DFT results

We ran CHGNet 0.3.0 (machine-learned potential) on RbLaTiO4 (I4mm) (-0.8% biaxial strain in the (100) plane) and found that its mean atomic volume is 16.9 Å³ per atom.

When Ba₃SiO (Pm3̄m) is calculated with DFT (PBEsol), the mean atomic volume is 30.4 Å³ per atom.

We ran DFT (PBE) on nitratine (nitrate of soda) (under uniaxial strain of -1% in the [112̄0] direction) and found that its mean atomic volume is 13.1 Å³ per atom. Measurements on unstrained NaNO3 (R-3c) find a volume of 12.28 Å³/atom (diffraction).

We ran PBE+D3(BJ) on W₃MoS₈ (P6̄m2) (under biaxial strain of +4.5% in the (0001) plane) and found that its mean atomic volume is 18.7 Å³ per atom.